According to HSE06, AgCuF6 [R-3] (+2.4% biaxial strain in the (11-20) plane, other dimensions held) (remark: doubtful: two programs disagree under PBEsol) has a ΔE vs. the undeformed cell of 4.830 meV/atom.
At the vdW-DF2 level, Mo2Al [P-3m1] shows an electronic density of states near the Fermi level (within about 0.2 eV) of 0.551 states/eV per atom and a mean Fermi velocity ⟨v_F⟩ of 5.471 10⁵ m/s.
As measured, unstrained CdSnAs2 (chalcopyrite, I-42d) has a = 6.093, c = 11.936 Å (300 K) and a density of 5.71 g/cm³ (298 K). At the PBEsol level, chalcopyrite CdSnAs2 (+0.8% biaxial strain in the (110) plane) shows an a of 6.109 Å, a lattice parameter c of 12.10 Å, a volumetric mass density of 5.604 g/cm3, a mean nearest-neighbour distance of 2.631 Å, a minimum first-shell coordination distance d_min of As of 2.629 Å and a longest As–neighbour distance in the first coordination sphere of 2.645 Å.
According to PBEsol, Ti3VCN [Imm2] (remark: without LO-TO splitting) has a highest-frequency Γ mode without LO–TO splitting of 719 cm⁻¹.
At the MACE-MPA-0 (machine-learned potential) level, AgYZn4 [P6/mmm] (remark: without LO-TO splitting) shows a highest-frequency Γ mode without LO–TO splitting of 166 cm⁻¹.
At the GFN1-xTB (tight binding) level, In3Ga2P4Sb [R3m] (+1.6% biaxial strain in the (0001) plane) shows a ΔE vs. the undeformed cell of 4.270 meV/atom and an average in-plane stress (tensile positive) of 1.638 GPa.
At the HSE06 level, Hg2SiS4 [I-42m] shows a CBM effective mass of 0.21 m₀.
At the HSE06 level, BeMg3Se4 [I-42m] shows a calculated minimum vertical band gap of 3.754 eV.
At the HSE06 level, AgP3O6 [P2/m] shows a cell volume per atom of 15 Å3/atom.
According to PBEsol, TaNb4Mo [Cmmm] (-2% uniaxial strain along [100]) has an electronic density of states near the Fermi level (within about 0.2 eV) of 1.161 states/eV per atom, a ΔE vs. the undeformed cell of 3.859 meV/atom and a uniaxial stress (+ tensile, − compressive) of -3.515 GPa.
In experiments on GeO2 (P42/mnm), the volume is 9.26 Å³/atom (diffraction). At the PET-MAD-S 1.6+D3(BJ) (machine-learned potential) level, β-cristobalite-type GeO2 [I-42d] shows a cell volume per atom of 16 Å3/atom.
At the HSE06 level, CuCdScS3 [Cm] (on the lattice of CuCdGaS3) shows a calculated electronic band gap of 2.6 eV.